Computed values

Fe2VSi (Fm-3m) | r2SCAN | bulk modulus 209 GPa
tetragonal Ni$_{2}$CuZn (P4/mmm) | r2SCAN | bulk modulus 182 GPa
tetragonal BaAl$_{2}$Te$_{4}$ (P4/nbm) | r2SCAN | bulk modulus 24 GPa
orthorhombic TlLuSn$_{2}$S$_{4}$ (Cmmm) | r2SCAN+rVV10 | bulk modulus 59 GPa
tetragonal NbBO$_{4}$ (I4$_{1}$/amd) | r2SCAN | bulk modulus 279 GPa
hexagonal LaAuGe (P$\bar{6}$m2) | r2SCAN | bulk modulus 87 GPa
tetragonal ThOSe (P4/nmm) | r2SCAN | bulk modulus 125 GPa
monoclinic Sc$_{2}$GeF$_{8}$ (C2/m) | r2SCAN+rVV10 | bulk modulus 44 GPa
KSrAu2Si2 (P-6m2) | r2SCAN | bulk modulus 49 GPa
rhombohedral LiNdS$_{2}$ (R$\bar{3}$m) | r2SCAN | bulk modulus 46 GPa
HfTiO4 (P2/c) | r2SCAN | bulk modulus 166 GPa [lab value: HfTiO4 (columbite-type (alpha-PbO2), disordered cations, Pbcn): bulk modulus 147 GPa (ceramic, 300 K, high-pressure x-ray diffraction)]
CrTiV3N5 (Amm2) | PBE | bulk modulus 322 GPa
orthorhombic NaMn$_{3}$O$_{6}$ (Cmcm) | r2SCAN+rVV10 | bulk modulus 71 GPa
orthorhombic CsPb$_{2}$InO$_{6}$ (Cmcm) | r2SCAN+rVV10 | bulk modulus 48 GPa
Ti3ReCu (I4mm) | r2SCAN | bulk modulus 158 GPa
trigonal ReGaSi (P3$_{2}$12) | r2SCAN | bulk modulus 230 GPa
hexagonal CsGdPt$_{6}$Be$_{2}$ (P6/mmm) | r2SCAN | bulk modulus 54 GPa
monoclinic NbVS$_{2}$ (P2$_{1}$/m), no spin | r2SCAN | bulk modulus 147 GPa
pyrite-type NiP$_{2}$ | r2SCAN | bulk modulus 157 GPa
tetragonal ReSiB (I4mm) | r2SCAN | bulk modulus 285 GPa
monoclinic KSb (P2$_{1}$/c) | r2SCAN+rVV10 | bulk modulus 18 GPa
monoclinic NaTlS (P2$_{1}$/m) | r2SCAN+rVV10 | bulk modulus 27 GPa
tetragonal EuOs$_{4}$Si$_{4}$ (I4/mmm) | r2SCAN | bulk modulus 197 GPa
NiGeSe (P213) | r2SCAN | bulk modulus 112 GPa
orthorhombic Eu$_{2}$SiN$_{3}$H (Immm) | r2SCAN | bulk modulus 153 GPa
hexagonal CsAl$_{2}$F$_{7}$ (P6/m) | r2SCAN+rVV10 | bulk modulus 51 GPa
tetragonal KB$_{3}$H (I4/mmm) | r2SCAN | bulk modulus 44 GPa
cubic RhAsS (P2$_{1}$3) | r2SCAN | bulk modulus 155 GPa
hexagonal KHgP (P6$_{3}$/mmc) | r2SCAN | bulk modulus 34 GPa
tetragonal ScMn$_{2}$B$_{2}$ (I4/mmm) | r2SCAN | bulk modulus 144 GPa
BiPtTe (P3m1) | r2SCAN | bulk modulus 46 GPa
cubic ZrNiCu$_{4}$ (F$\bar{4}$3m) | r2SCAN | bulk modulus 165 GPa